Simulation summary

monoclinic Hf$_{2}$ZrS$_{6}$ (C2/m) / PBE+D3(BJ) / cell volume per atom: 22 Å³/atom
trigonal Te (P3221) / PBEsol+D3(BJ) / cell volume per atom: 30 Å³/atom; vs experiment: volume 33.77 Å³/atom (diffraction)